## Cr4IrRh3 in I4/mmm
r2SCAN meta-GGA results
density of states N(E) averaged over approximately E$_{F}$ ± 0.4 eV: 0.966 states/eV per atom
frequency of the highest optical mode at Γ in the computed cell: 257.8 1/cm

## 8H-silicon carbide
MACE-MPA-0 (machine-learned potential) results
remark: without LO-TO splitting
highest Γ-point phonon frequency: 873 1/cm
experiment: SiC (3-layer polytype, F-43m): highest zone-centre phonon = 795 cm⁻¹ (Raman)

## K$_{2}$Li$_{2}$ZrSe$_{4}$ in #21
DFT (PBEsol) results
electron band mass: 1.06 mₑ

## ZnCP$_{2}$ in #166
DFT (PBEsol) results
volume per atom: 18 Å³ per atom

## Y$_{2}$H$_{2}$SeS$_{3}$ in #6, +0.75% axial strain in the [010] direction
r2SCAN+D3(BJ) results
lowest Γ-point phonon frequency excluding acoustic modes (imaginary reported as negative): 63.36 1/cm

## SrMg$_{2}$Ti$_{2}$O$_{7}$ in #44, -2% axial strain in the [100] direction
DFT (PBEsol) results
remark: without LO-TO splitting
highest Γ-point phonon frequency: 768 1/cm

## MoVTe$_{4}$ in #187, -1.5% axial strain in the [1-100] direction
HSE06 hybrid DFT results
largest local spin magnetic moment μ$_{spin}$: 1.441 Bohr magnetons

## fluorite-type nickel disilicide, -2.25% biaxial (110) strain at constant perpendicular cell length
HSE06 hybrid DFT results
computed electronic band gap: 0.0 eV

## Rb$_{2}$HOCl in #11
DFT (PBEsol) results
lowest Γ-point phonon frequency excluding acoustic modes (imaginary reported as negative): 39.28 1/cm
orientationally averaged electronic relative permittivity ε$_{r}$,∞: 2.490
direction-averaged n(0): 1.578

## perovskite KZnF3 in Pm-3m, at 10 GPa
HISS results
computed electronic band gap: 7.8 eV

## CsBiS$_{2}$ in #166
DFT (PBEsol) results
heat of formation: -0.8 eV per atom

## LiYS$_{2}$ in #123
B3LYP results
computed electronic band gap: 1.7 eV